Simulation summary

r2SCAN+rVV10 run on Sc₄Ge₂O (space group I4/mmm) finished: electronic DOS in a window of about ±0.2 eV centered on the Fermi energy = 1.010 states/eV per atom
DFT-LDA run on HgGa₄Sb₄Te (space group R3m), (112̄0) slab, 4.4 Å film finished: E_vac − E_CBM = 4.07 eV
r2SCAN+D4 run on Na₅InO₄ (space group Pmmn), (010) slab, 7.6 Å film finished: IP = 3.69 eV
GGA-PBEsol run on FeRh₄Si₂ (space group R3̄m), (101̄1) slab, 6.9 Å film finished: work function φ = 4.53 eV
WC run on SrCa₂YPt (space group P4/mmm), point defect V(Y)⁰, 30-atom cell, from the pure elements (remark: doubtful: it includes the strain energy of another functional's geometry) finished: ΔEf = 1.84 eV
r2SCAN+D3(BJ) run on TaCl₄ (tantalum tetrachloride) (space group C2/m) finished: cell length a = 11.84 Å, cell parameter along the b axis = 6.760 Å, lattice constant c = 8.197 Å; vs observed: a = 11.898, b = 6.775, c = 8.145 Å (diffraction cell quoted from ICSD 402406, on the paper's own axes)
r2SCAN meta-GGA run on ordered In₀.₄Al₀.₆Sb (space group I4̄m2), (100) slab, 8.9 Å film finished: IP = 4.94 eV
PET-MAD-S 1.6 (machine-learned potential) run on Hf₇TaC₆N₂ (space group Cm), point defect V(Hf)⁰ (site 7 of 7), 48-atom cell, from the pure elements finished: ΔEf = 7.14 eV
r2SCAN meta-GGA run on TlPS₃ (space group Immm), (110) slab, 20.5 Å film finished: E_surf = 0.08 J/m²
HSEsol run on MgMnSi (space group P4/nmm), (100) slab, 7.6 Å film (remark: doubtful) finished: work function φ = 4.09 eV
optB88-vdW run on CrMo2Co5 (space group Cmmm) finished: calculated band-gap energy = 0.00 eV
rev-vdW-DF2 run on LaRu2GeP (space group I4mm), neutral Ru vacancy, 25-atom cell, from the pure elements (remark: doubtful: it includes the strain energy of another functional's geometry) finished: ΔEf = 1.39 eV
r2SCAN meta-GGA run on tetragonal silicon disulfide finished: cell length a = 5.555 Å, lattice constant c = 8.695 Å; vs observed: a = 5.42, c = 8.718 Å (diffraction)
HSE06 hybrid DFT run on NiSe (space group P63/m) finished: electronic DOS in a window of about ±0.4 eV centered on the Fermi energy = 0.399 states/eV per atom
r2SCAN meta-GGA run on WCo₃ (space group Pmmn) finished: magnetization M = 0.47 μB/atom
HSE06 hybrid DFT run on HfNi₁₁P (space group C2/m), point defect V(Ni)⁰ (next to 8 Ni and 2 P), 26-atom cell finished: electronic DOS in a window of about ±0.4 eV centered on the Fermi energy = 0.620 states/eV per atom
PET-OMat-S (machine-learned potential) run on La₃MnGaSe₇ (space group P6₃), point defect P(Se) (site 2 of 3), 1 in 28 (remark: not the ground state) finished: substitution energy E_sub = 1.83 eV
SCAN run on LaPd₄Se₂ (space group P4₂/mnm), point defect S(Se), 1 in 8 (remark: doubtful: it includes the strain energy of another functional's geometry) finished: substitution energy E_sub = -0.06 eV
GGA-PBEsol run on Sc₂Ir₃Rh₃B₄ (space group P2/m), point defect Fe(Rh) (site 1 of 3), 1 in 6 finished: cell length a = 5.405 Å, cell parameter along the b axis = 2.907 Å, lattice constant c = 9.420 Å, average distance from the impurity site to the 4 nearest atoms = 2.035 Å, ΔV_atom/V_atom = -1.693 %
GGA-PBEsol run on Zr₂TiPd₂Ni₂As₄ (space group Pm) finished: ΔEf = -0.84 eV/atom
DFT-LDA run on InGa₅AlSb₇ (space group Cm), point defect Se(Sb) (site 4 of 7), 1 in 21 (remark: doubtful: it includes the strain energy of another functional's geometry) finished: substitution energy E_sub = -0.07 eV
r2SCAN+SOC run on Ba2ZnIn (space group Fm-3m), (110) surface, 8.7 Å film finished: work function φ = 2.75 eV
r2SCAN meta-GGA run on Ti2TaGe (space group P4/mmm), In substituting for Ge, 1 in 8 finished: substitution energy E_sub = 1.25 eV
HSE06+D3(BJ) run on Hf5S6Se2Te2 (space group Cm) finished: calculated largest Eg near the Fermi energy = 0.630 eV, calculated ε(lowest unoccupied) − ε(highest occupied) = 0.630 eV
GGA-PBEsol run on ZrSiC₂ (space group P3m1), point defect Ta(Zr) (site 4 of 4), 25% Ta finished: cell length a = 3.276 Å, lattice constant c = 22.22 Å, average distance from the impurity site to the 4 nearest atoms = 2.072 Å, ΔV_atom/V_atom = -1.960 %
HSE06 hybrid DFT run on Hf6RuAl2 (space group P-62m), neutral Al vacancy, 27-atom cell, from the pure elements (remark: doubtful: it includes the strain energy of another functional's geometry) finished: ΔEf = 3.31 eV
HSE06 hybrid DFT run on Rh₂PtIn (space group P4/mmm), point defect Cd(In), 1 in 8 finished: electronic DOS in a window of about ±0.4 eV centered on the Fermi energy = 0.537 states/eV per atom
r2SCAN-L run on ordered Sr₀.₅Ca₀.₅IrSi (space group P4mm), point defect Ir(Si)⁰ (site 2 of 2), 24-atom cell, from the pure elements (remark: doubtful: it includes the strain energy of another functional's geometry) finished: ΔEf = 2.14 eV
HSE06 hybrid DFT run on Ag4Al5 (space group P-1), (001) surface, 13.5 Å film (remark: doubtful) finished: electronic DOS in a window of about ±0.2 eV centered on the Fermi energy = 0.272 states/eV per atom
HSE06 hybrid DFT run on ZrNbMn₄ (space group P3̄m1) (remark: doubtful: it includes the strain energy of another functional's geometry) finished: ΔEf = 0.22 eV/atom
TM run on YCuZnAl₂ (space group I4mm) (remark: doubtful: the average over energy may be far from the value at the Fermi level itself, and can even change the other way) finished: electronic DOS in a window of about ±0.4 eV centered on the Fermi energy = 0.393 states/eV per atom
r2SCAN meta-GGA run on CaY₂Pd (space group P4/mmm) (remark: doubtful) finished: ⟨vF⟩ = 3.645 10⁵ m/s